{"compound": "MgRhPdZn", "space_group": "F-43m", "method": "PET-OMAD-S (machine-learned potential)", "minimum optical phonon frequency ω_min at the Γ point (imaginary modes negative) [1/cm]": 156.3}
{"compound": "BaCu2InS4", "space_group": "I-42m", "system": "neutral v_Ba center, relative to the pure elements, supercell of 32 atoms", "method": "DFT (PBEsol)", "formation enthalpy [eV]": 6.17}
{"compound": "HgAt2", "space_group": "P42/nmc", "method": "HSE06+D3(BJ)", "calculated maximum gap around the Fermi energy [eV]": 1.127, "calculated ε(lowest unoccupied) − ε(highest occupied) [eV]": 1.127}
{"compound": "Hf3TiAs4", "space_group": "P3m1", "system": "(11-20) slab, 9.3 Å thick layer", "method": "SOGGA", "remark": "doubtful: it includes the strain energy of another functional's geometry", "surface energy γ [J/m2]": 1.76}
{"compound": "Hf3TiIn", "space_group": "Cmcm", "system": "(001) slab, 6.5 Å thick layer", "method": "HSE06 hybrid DFT", "calculated VBM–CBM gap [eV]": 0.00}
{"compound": "TiW", "space_group": "Pmmn", "method": "r2SCAN meta-GGA", "lattice parameter a [Å]": 4.503, "b-axis lattice constant [Å]": 6.360, "lattice constant c [Å]": 9.035}
{"compound": "zinc-blende SiGe", "system": "Re_Si center, on 1 of 27 sublattice sites", "method": "DFT (PBEsol)", "remark": "doubtful", "substitution energy [eV]": 3.32}
{"compound": "TiTa2NbC4", "space_group": "I-4m2", "system": "(100) slab, 11.0 Å thick layer", "method": "rev-vdW-DF2", "density of states within about 0.2 eV of the Fermi energy [states/eV per atom]": 0.425}
{"compound": "MgHg2Zn2Se5", "space_group": "I-4m2", "system": "(100) slab, 6.2 Å thick layer", "method": "HISS", "calculated Eg^dir [eV]": 2.328}
{"compound": "CoPt6Ni5", "space_group": "P4/mmm", "system": "neutral v_Ni center (site 3 of 3), 48-site supercell", "method": "DFT (PBEsol)", "density of states within about 0.4 eV of the Fermi energy [states/eV per atom]": 1.434, "spin polarization ratio near the Fermi energy [%]": -39.58, "total spin moment ms of the cell [Bohr magnetons]": 29.76, "maximum atom-resolved spin moment [Bohr magnetons]": 1.988}
{"compound": "lacunar spinel V4GaSe8", "space_group": "F-43m", "method": "r2SCAN meta-GGA", "lattice parameter a [Å]": 10.20, "density ρ [g/cc]": 5.662, "avg. NN distance rNN [Å]": 2.421, "shortest interatomic distance [Å]": 2.412, "experiment": "a = 10.135 Å (diffraction)"}
{"compound": "NiSn", "system": "(11-20) surface slab, slab thickness of about 14 Å", "method": "DFT (PBEsol)", "density of states within about 0.2 eV of the Fermi energy [states/eV per atom]": 0.559}
{"compound": "PtNi2CuAl4", "space_group": "P4mm", "system": "(110) slab, 6.2 Å thick layer", "method": "r2SCAN+rVV10", "calculated VBM–CBM gap [eV]": 0.00}
{"compound": "Pb8S4TeSe3", "system": "sheet", "method": "HSE06@PBE", "remark": "doubtful", "E_vac − E_VBM [eV]": 4.67}
{"compound": "Hf4ZnN3", "space_group": "P63/mmc", "system": "C_N center (site 2 of 2), on 1 of 18 sublattice sites", "method": "DFT (PBEsol)", "density of states within about 0.4 eV of the Fermi energy [states/eV per atom]": 0.360}
{"compound": "Ca2Pd3AuAs4", "space_group": "P-4m2", "system": "neutral v_As center (site 3 of 3), 40-site supercell", "method": "r2SCAN meta-GGA", "density of states within about 0.4 eV of the Fermi energy [states/eV per atom]": 0.409}
{"compound": "IrRhCuSi", "space_group": "F-43m", "method": "r2SCAN+SOC", "density of states within about 0.4 eV of the Fermi energy [states/eV per atom]": 0.402}
{"compound": "Na2BiInSe4", "space_group": "P2/m", "system": "neutral v_Na center (site 2 of 2), 32-site supercell", "method": "DFT-LDA", "remark": "doubtful", "total spin moment ms of the cell [Bohr magnetons]": 0.485, "maximum atom-resolved spin moment [Bohr magnetons]": 0.027}
{"compound": "FePd9Sn2", "space_group": "P4/mmm", "system": "neutral H_i center, 24-site supercell", "method": "HSE12s", "total spin moment ms of the cell [Bohr magnetons]": 9.043, "maximum atom-resolved spin moment [Bohr magnetons]": 4.066}
{"compound": "CsK2AsO4", "space_group": "I-42m", "method": "r2SCAN meta-GGA", "ΔHf [eV atom⁻¹]": -1.85}
{"compound": "Bi2Sb2S3Te3", "system": "free-standing 2D crystal", "method": "DFT-LDA", "E_vac − E_VBM [eV]": 5.55}
{"compound": "GeO", "system": "Al_Ge center in a sheet, 25% Al doping", "method": "LAK", "total spin moment ms of the cell [Bohr magnetons]": 1, "maximum atom-resolved spin moment [Bohr magnetons]": 0.178}
{"compound": "Mo2SeTe3", "system": "neutral Mo_Se center in a sheet, 36-site supercell", "method": "DFT-LDA", "remark": "doubtful", "WF [eV]": 4.60}
{"compound": "AcMnOTe2", "space_group": "C2/m", "system": "neutral Ac_i center, 30-site supercell", "method": "DFT (PBEsol)", "remark": "not the ground state", "density of states within about 0.4 eV of the Fermi energy [states/eV per atom]": 0.518, "spin polarization ratio near the Fermi energy [%]": -16.27, "total spin moment ms of the cell [Bohr magnetons]": 23.14, "maximum atom-resolved spin moment [Bohr magnetons]": 3.778}